Calculated properties

PtSe2(0001) (P-3m1)/KH(110) (Fm-3m); r2SCAN+rVV10 (remark: this method failed a lab check: work of separation); W_sep 0.294 J m⁻²
SrHfO3 [Pnma, no. 62]; r2SCAN; modulus of rigidity (G) 97 GPa; Young's modulus 243 GPa; vs lab value: shear modulus = 87.9 GPa (orthorhombic perovskite, ceramic, 298 K, 91% dense, ultrasonic pulse-echo), Young's modulus = 219.8 GPa (polycrystal)
Pt on top of amorphous HfSiO4; r2SCAN (remark: a learned potential made the glass; this method failed a lab check: effective work function on HfO₂); WF_eff 5.32 eV
I41/a CaMoO4(001) on P21 HfZrO4(001) [ferroelectric hafnia (100)]; r2SCAN+rVV10; W_sep 2.19 J m⁻²; d_min (film–substrate) 2.21 Å; interface dipole -0.810 eV
Pd(111) (Fm-3m)/CaO(100) (Fm-3m); r2SCAN+rVV10 (remark: this method failed a lab check: work of separation); W_sep 1.27 J m⁻²
CdBr2(0001) (P63mc) [4H polytype]/BaS3(101) (P-421m); r2SCAN+rVV10; W_sep 0.237 J m⁻²; d_min (film–substrate) 3.32 Å; interface dipole -0.185 eV
I4/mmm In(101) on Fm-3m CaS(100); r2SCAN+rVV10; d_min (film–substrate) 2.94 Å; interface dipole 1.01 eV
P4/nmm BiOBr(001) on Pnma CaTiO3(010); r2SCAN+rVV10 with HSE06 band edges; VBM of BiOBr relative to CaTiO3 -0.836 eV; CBM of BiOBr relative to CaTiO3 -1.97 eV
Mo(110)/Mo2N(001) (anti-anatase structure) interface; r2SCAN+rVV10; W_sep 4.32 J m⁻²; work of adhesion Wad (at most 2γ_metal) 4.32 J m⁻²; Young contact angle θY 73.7 deg; film–substrate separation 2.17 Å
Ti7C3 [R-3m, no. 166]; r2SCAN; net magnetic moment μ 0.00 Bohr magnetons per atom
Pt(111) (Fm-3m)/Al2O3(0001) (R-3c); r2SCAN+rVV10 (remark: this method failed a lab check: work of separation); W_sep 1.79 J m⁻²
Ni(001)/Mg2SiO4(100) (olivine structure) interface; r2SCAN+rVV10 (remark: this method failed a lab check: a work of adhesion's change between two substrates); W_sep 1.23 J m⁻²; work of adhesion Wad (at most 2γ_metal) 1.23 J m⁻²; Young contact angle θY 125 deg
TaAs2(20-1) (C2/m)/BeTe(110) (F-43m); r2SCAN+rVV10 with HSE06 band edges (remark: this method failed a lab check: a barrier's change between two metals on one substrate); φBn 1.42 eV; φBp 0.962 eV
Rh(001)/La2SiO5(100) (X1 oxyorthosilicate structure) interface; r2SCAN+rVV10 (remark: this method failed a lab check: a work of adhesion's change between two substrates); W_sep 1.52 J m⁻²; work of adhesion Wad (at most 2γ_metal) 1.52 J m⁻²; Young contact angle θY 120 deg
W(110) on Al-ended Ta2AlC(0001) (211 MAX structure); r2SCAN+rVV10; W_sep 4.40 J m⁻²; work of adhesion Wad (at most 2γ_metal) 4.40 J m⁻²; Young contact angle θY 82.9 deg; film–substrate separation 2.24 Å
CaPdO3 [Pnma, no. 62], partner: Pt(111); a learned potential, on a structure that it relaxed and DFT didn't; adhesion work with the platinum (111) surface predicted by a machine-learned interatomic potential on its own optimized geometry, without DFT optimization 2.24 J m⁻²; wetting ratio with Pt(111) from a machine-learned potential (structure relaxed with that potential, not with DFT) 0.51; interface energy with Pt(111) from a machine-learned potential (structure relaxed with that potential, not DFT) 1.73 J m⁻²